First-principles data

formula  space group  case  method  result  expt.
Sr2TeI2  P-3m1  biaxially strained by -1% in the (0001) plane  HSE06+D3  lattice constant a 4.709 angstrom; unit cell dimension c 11.11 angstrom; crystal density 4.332 g cm⁻³; average nearest-neighbour interatomic distance 3.283 angstrom; smallest first-neighbour distance of strontium 3.269 angstrom; first-shell Sr bond distance (max.) 3.340 angstrom  -
Pd5AgSi  P4/mmm  -  r²SCAN  lattice constant a 3.948 angstrom; unit cell dimension c 6.916 angstrom; crystal density 10.29 g cm⁻³; average nearest-neighbour interatomic distance 2.528 angstrom  -
CdAsP  I2_12_12_1  -  HSE06  lattice constant a 8.943 angstrom; b 8.145 angstrom; unit cell dimension c 4.593 angstrom; crystal density 5.052 g cm⁻³; average nearest-neighbour interatomic distance 2.422 angstrom; mean interatomic distance between cadmium and its 4 nearest neighbouring atoms 2.681 angstrom  -
ScRhFeCd  I-4m2  -  PBEsol  lattice constant a 4.452 angstrom; unit cell dimension c 6.274 angstrom; crystal density 8.442 g cm⁻³; average nearest-neighbour interatomic distance 2.723 angstrom; mean interatomic distance between iron and its 8 nearest neighbouring atoms 2.723 angstrom  -
BaInGa3  I-4m2  +1% biaxial strain in the (001) plane  r²SCAN  lattice constant a 4.725 angstrom; unit cell dimension c 10.97 angstrom; crystal density 6.255 g cm⁻³; average nearest-neighbour interatomic distance 2.852 angstrom; smallest first-neighbour distance of indium 2.778 angstrom; first-shell In bond distance (max.) 2.778 angstrom  -
zinc hexafluorostannate  R-3  biaxially strained by -1.5% in the (0001) plane  r²SCAN  lattice constant a 5.062 angstrom; unit cell dimension c 14.06 angstrom; crystal density 4.758 g cm⁻³; average nearest-neighbour interatomic distance 1.980 angstrom; smallest first-neighbour distance of zinc 2.018 angstrom; first-shell Zn bond distance (max.) 2.018 angstrom  unstrained ZnSnF6 (R-3): a = 5.216, c = 13.801 Å (powder)
Hf4AlPb  I422  -  r²SCAN  lattice constant a 6.895 angstrom; unit cell dimension c 5.434 angstrom; crystal density 12.19 g cm⁻³; average nearest-neighbour interatomic distance 2.849 angstrom  -
SnPt2S4Se2  P3m1  -  r2SCAN+D3(BJ)  lattice constant a 3.638 angstrom; unit cell dimension c 16.43 angstrom; crystal density 7.014 g cm⁻³; average nearest-neighbour interatomic distance 2.482 angstrom; smallest first-neighbour distance of selenium 2.480 angstrom; first-shell Se bond distance (max.) 2.659 angstrom  -
MgZrGa2  P4/mmm  -  r²SCAN  lattice constant a 4.218 angstrom; unit cell dimension c 4.000 angstrom; crystal density 5.948 g cm⁻³; average nearest-neighbour interatomic distance 2.907 angstrom  -
BeMg3SeTeS2  Cm  uniaxially strained by +1.6% along [010]  r²SCAN  lattice constant a 14.67 angstrom; b 4.151 angstrom; unit cell dimension c 6.998 angstrom; crystal density 3.074 g cm⁻³; average nearest-neighbour interatomic distance 2.349 angstrom; smallest first-neighbour distance of tellurium 2.502 angstrom  -
HfTa3Rh4  Cm  biaxially strained by +0.8% in the (001) plane  PBEsol  lattice constant a 5.784 angstrom; b 9.169 angstrom; unit cell dimension c 5.342 angstrom; crystal density 14.65 g cm⁻³; average nearest-neighbour interatomic distance 2.612 angstrom; smallest first-neighbour distance of rhodium 2.596 angstrom  -
BeO  I4/m  +4.5% biaxial strain in the (001) plane  r²SCAN  lattice constant a 7.100 angstrom; unit cell dimension c 2.715 angstrom; crystal density 2.428 g cm⁻³; average nearest-neighbour interatomic distance 1.639 angstrom; smallest first-neighbour distance of oxygen 1.639 angstrom; first-shell O bond distance (max.) 1.767 angstrom  unstrained BeO (P63mc): density 3 g/cm³ (fiber)
AGSe  P-4m2  uniaxially strained by +0.8% along [110]  r²SCAN  lattice constant a 3.960 angstrom; unit cell dimension c 6.339 angstrom; crystal density 5.606 g cm⁻³; average nearest-neighbour interatomic distance 2.489 angstrom; smallest first-neighbour distance of silver 2.638 angstrom; first-shell Ag bond distance (max.) 2.638 angstrom  unstrained AgGaSe2 (chalcopyrite, I-42d): density 5.84 g/cm³ (X-ray)
Ga4NAs3  Cm  -  r²SCAN  lattice constant a 12.57 angstrom; b 3.817 angstrom; unit cell dimension c 6.602 angstrom; crystal density 5.520 g cm⁻³; average nearest-neighbour interatomic distance 2.205 angstrom; β (conventional cell) 100.5 degrees  -
strontium orthogermanate  I4/mmm  biaxially strained by +1% in the (001) plane  r²SCAN  lattice constant a 3.879 angstrom; unit cell dimension c 12.30 angstrom; crystal density 5.599 g cm⁻³; average nearest-neighbour interatomic distance 2.075 angstrom; smallest first-neighbour distance of germanium 1.890 angstrom; first-shell Ge bond distance (max.) 1.939 angstrom  -
PdNi2Al  P4/mmm  -  r²SCAN  lattice constant a 3.621 angstrom; unit cell dimension c 3.722 angstrom; crystal density 8.530 g cm⁻³; average nearest-neighbour interatomic distance 2.561 angstrom; smallest first-neighbour distance of aluminum 2.561 angstrom; first-shell Al bond distance (max.) 2.597 angstrom  -
Y3Ni2Cu  P4/mmm  -  r²SCAN  lattice constant a 3.396 angstrom; unit cell dimension c 10.23 angstrom; crystal density 6.302 g cm⁻³; average nearest-neighbour interatomic distance 2.935 angstrom  -
H4SnNCl3  R3  at 1.5 gigapascals  HSE06+D3  lattice constant a 7.244 angstrom; unit cell dimension c 10.67 angstrom; crystal density 2.498 g cm⁻³; average nearest-neighbour interatomic distance 1.595 angstrom; smallest first-neighbour distance of chlorine 2.198 angstrom; first-shell Cl bond distance (max.) 2.198 angstrom  -
TiCoAgCu  P4mm  -  r²SCAN  lattice constant a 3.025 angstrom; unit cell dimension c 6.023 angstrom; crystal density 8.383 g cm⁻³; average nearest-neighbour interatomic distance 2.530 angstrom; smallest first-neighbour distance of titanium 2.417 angstrom; first-shell Ti bond distance (max.) 3.130 angstrom  -
Si3Ge2Sn  I-4m2  at 2 GPa  r²SCAN  lattice constant a 3.984 angstrom; unit cell dimension c 17.03 angstrom; crystal density 4.279 g cm⁻³; average nearest-neighbour interatomic distance 2.417 angstrom; smallest first-neighbour distance of germanium 2.398 angstrom; first-shell Ge bond distance (max.) 2.569 angstrom  -
KScO2  P6_3/mmc  -  r²SCAN  lattice constant a 3.211 angstrom; unit cell dimension c 12.21 angstrom; crystal density 3.536 g cm⁻³; average nearest-neighbour interatomic distance 2.287 angstrom  KScO2 (α-NaFeO2 type, R-3m): density 3.46 g/cm³ (powder)
ZnAlBO4  I-4  -  r²SCAN  lattice constant a 4.498 angstrom; unit cell dimension c 6.993 angstrom; crystal density 3.925 g cm⁻³; average nearest-neighbour interatomic distance 1.589 angstrom; smallest first-neighbour distance of aluminum 1.768 angstrom; first-shell Al bond distance (max.) 1.768 angstrom  -
Pb5S2Se2Te  R3m  uniaxially strained by +2% along [0001]  HSE06  lattice constant a 4.329 angstrom; unit cell dimension c 54.42 angstrom; crystal density 7.816 g cm⁻³; average nearest-neighbour interatomic distance 3.012 angstrom; smallest first-neighbour distance of tellurium 3.162 angstrom; first-shell Te bond distance (max.) 3.293 angstrom  -
NaLi4NBr2  R-3m  -  r²SCAN  lattice constant a 3.808 angstrom; unit cell dimension c 31.20 angstrom; crystal density 2.856 g cm⁻³; average nearest-neighbour interatomic distance 2.283 angstrom  -
ScGaTe3  Cmc2_1  -  r2SCAN+D3(BJ)  lattice constant a 4.140 angstrom; b 21.88 angstrom; unit cell dimension c 6.863 angstrom; crystal density 5.314 g cm⁻³; average nearest-neighbour interatomic distance 2.666 angstrom  -
Na2AcYS4  P2/m  at 6 gigapascals  HSE06  lattice constant a 6.680 angstrom; b 4.053 angstrom; unit cell dimension c 7.058 angstrom; crystal density 4.548 g cm⁻³; average nearest-neighbour interatomic distance 2.770 angstrom; smallest first-neighbour distance of yttrium 2.711 angstrom  -
MgZnO2  P4/nmm  -  r²SCAN  lattice constant a 2.999 angstrom; unit cell dimension c 8.475 angstrom; crystal density 5.303 g cm⁻³; average nearest-neighbour interatomic distance 2.101 angstrom; smallest first-neighbour distance of zinc 2.120 angstrom; first-shell Zn bond distance (max.) 2.145 angstrom  -
SrO3  Aea2  -  r²SCAN  lattice constant a 5.868 angstrom; b 6.528 angstrom; unit cell dimension c 5.951 angstrom; crystal density 3.951 g cm⁻³; average nearest-neighbour interatomic distance 1.716 angstrom; smallest first-neighbour distance of strontium 2.515 angstrom  -
NbSiSb  P4/nmm  -  r²SCAN  lattice constant a 3.654 angstrom; unit cell dimension c 8.216 angstrom; crystal density 7.348 g cm⁻³; average nearest-neighbour interatomic distance 2.703 angstrom  -
Ca3BeN2O  P4/mmm  -  r²SCAN  lattice constant a 3.512 angstrom; unit cell dimension c 8.126 angstrom; crystal density 2.871 g cm⁻³; average nearest-neighbour interatomic distance 1.998 angstrom  -
Nb4AsP3  C2  biaxially strained by +0.75% in the (001) plane  r²SCAN  lattice constant a 4.802 angstrom; b 11.61 angstrom; unit cell dimension c 4.751 angstrom; crystal density 6.762 g cm⁻³; average nearest-neighbour interatomic distance 2.551 angstrom; smallest first-neighbour distance of phosphorus 2.541 angstrom  -
RhAsSe  P2_13  biaxially strained by +1.5% in the (111) plane  r²SCAN  lattice constant a 6.007 angstrom; crystal density 7.872 g cm⁻³; average nearest-neighbour interatomic distance 2.452 angstrom; smallest first-neighbour distance of selenium 2.428 angstrom; first-shell Se bond distance (max.) 2.554 angstrom; strain component in the direction normal to (111) -1.113 %  unstrained RhAsSe (pyrite type, Pa-3): density 8.16 g/cm³ (298 K, X-ray density)